Simulation summary

- Sr₂ScBiO₆ (C2/c): GGA-PBEsol mean distance d_avg of the 6 nearest atoms from the Bi site 2.095 Å
- NiAsSe₃ (C2/m), -3.6% biaxial strain in the (001) plane, other dimensions held: rev-vdW-DF2 mean nearest-neighbour distance 2.411 Å, shortest As nearest-neighbour distance 2.529 Å, maximum first-shell bond length around arsenic 2.592 Å
- wurtzite CuI: GFN1-xTB (tight binding) volume 29.7 Å³ per atom [experimental value: volume 28.51 Å³/atom (diffraction)]
- HgZnS2 (P3m1), -1% biaxial strain in the (0001) plane: LDA energy difference ΔE with respect to the unstrained lattice 1.632 meV per atom, direction-averaged in-plane stress σ_ip (positive for tension) -1.126 GPa